DFT results

LaMgNi₂P₂ in P-3m1, biaxial ε∥ = -1.5%, (11-20) plane by MACE-MPA-0 (machine-learned potential) => lowest optical phonon frequency at Γ (imaginary shown as negative) 95.37 cm^-1
AlScSn in Cmcm by r²SCAN => bulk resistivity at room temperature 26.0 μΩ·cm
GaAl3N4 in R3m, at 4 GPa by r²SCAN (remark: without LO-TO splitting) => maximum zone-center phonon frequency (no LO-TO splitting) 862 cm^-1
nickel monosilicide in Pmmn, lattice parameters set to NiAl values by PBEsol (remark: without LO-TO splitting) => maximum zone-center phonon frequency (no LO-TO splitting) 309 cm^-1 [expt.: NiSi (Pnma): highest zone-centre phonon = 398 cm⁻¹ (film, Raman scattering at room temperature)]
InPt₂Y₂ in Immm by PET-OMat-S (machine-learned potential) => GH 32.60 GPa, Hill-averaged Young's modulus 88.42 GPa, Poisson's ratio (Hill) 0.356, vL (polycrystal) 3.791 km s⁻¹, aggregate shear-wave velocity VS 1.792 km s⁻¹, elastic-constant Debye temperature TD 213.2 K
ordered Hf₀.₅Zr₀.₅SSe in Cm, uniaxially strained by +1% along [010] by N12 => calculated band gap 0.67 eV
Cs₃F₄Tl in R3m by PET-MAD-S 1.6 (machine-learned potential) => ΔEf -2.65 eV atom⁻¹
F₅GaLi₂ in P4/mmm by PBEsol (remark: doubtful: the cell is unstable against strain in DFT) => elastic stiffness coefficient c11 64.44 GPa, elastic stiffness coefficient c12 5.45 GPa, elastic stiffness coefficient c13 5.58 GPa, elastic stiffness coefficient c33 156.7 GPa, elastic stiffness coefficient c44 -89.73 GPa